Formula	Space group	System	Method	Remark	Result	observed
Ti₃V₂Ge₃	#193	-	DFT-r2SCAN	-	max. atomic moment 1.10 Bohr magnetons; μ_0M 0.00 T; Fermi-level spin polarization magnitude 0.00 %; magnetic energy difference ΔE = E_other − E_FM (lowest-energy other order) -51 meV per magnetic atom	-
(101̄)-oriented BaSrIr surface	#11	-	r2SCAN+rVV10	-	workfunction 2.61 eV	-
(101)-oriented LiBi₃O₈ surface	#71	-	r2SCAN+rVV10	-	workfunction 5.62 eV	-
NiTi11O24	Cmmm	-	r2SCAN+U	-	bulk modulus B_0 234 GPa	-
rock salt CaS	-	-	HSE06+D3	-	volume 22.0 Å³ per atom	volume = 23.03 Å³/atom (diffraction)
Ba₃BN₃	#123	neutral nitrogen vacancy	DFT-r2SCAN	-	total magnetic moment change ΔM upon vacancy formation 0.00 Bohr magnetons	-
BaSrMg4N4	P-3m1	-	DD-RSH-CAM with spin-orbit coupling	-	calculated energy gap 2.37 eV	-
inverse spinel NiFe₂O₄	#91	-	DFT-r2SCAN	-	volume 10.2 Å³ per atom	-
Pd₆InBi₁₁	#25	-	DFT-r2SCAN	-	magnetic moment 0.00 μB per atom	-
KSc₃S₅	#62	-	r2SCAN+rVV10	-	calculated direct gap E_g^dir 1.45 eV	-
(0001)-oriented NaIrS₂ surface	#164	-	DFT-r2SCAN	-	surface energy γ 0.71 J/m2	-
In2HfO5	Cmcm	-	DFT-r2SCAN	-	volume 14.3 Å³ per atom	-
LiOH·H2O	Ima2	-	DFT-HSE06	-	calculated direct gap E_g^dir 6.85 eV	-
Cs8Sn7PoI8O48	P312	-	r2SCANh	-	enthalpy of formation -1.08 eV/atom	-
Sc₃CO₂	#63	-	DFT-r2SCAN	-	enthalpy of formation -2.27 eV/atom	-
MgInO(PO₄)	#62	-	DFT-HSE06	-	calculated energy gap 5.09 eV	-
NaAlSnP₂	#156	-	r2SCAN+rVV10	-	enthalpy of formation -0.49 eV/atom	-
ordered Cd₀.₅Zn₀.₅BeS₂	#7	-	r2SCAN+rVV10	-	magnetic moment 0.00 μB per atom	-
ordered Mg₀.₅Cd₀.₅Se	#122	-	DFT-HSE06	-	calculated energy gap 2.57 eV	-
Ba₃Ca₄H₁₂Cl₂	#174	-	DFT-r2SCAN	-	shear modulus μ 24 GPa; modulus of elasticity 60 GPa	-
K₂LaTh₅O₁₁N	#164	-	DFT-HSE06	-	calculated energy gap 4.02 eV	-
ordered Cd₀.₅Zn₀.₅BeTe₂	#82	-	r2SCAN+rVV10	-	density ρ 5.53 g/cc; signed distance to the hull of all other phases (positive above) 19 meV/atom; atomisation energy per atom 3.06 eV/atom	-
Ho₂S₃	#167	-	DFT-HSE06	-	density ρ 5.69 g/cc; signed distance to the hull of all other phases (positive above) 23 meV/atom	Ho2S3 (monoclinic, P21/m): density = 5.92 g/cm³
(101̄0)-oriented VAs surface	#194	-	DFT-r2SCAN	on (10−10), N next to V, H to As and V	dissociation barrier of adsorbed NH₃ (r2SCAN) 1.02 eV; E_TS(NH₃ dissociation, r²SCAN) -0.17 eV	-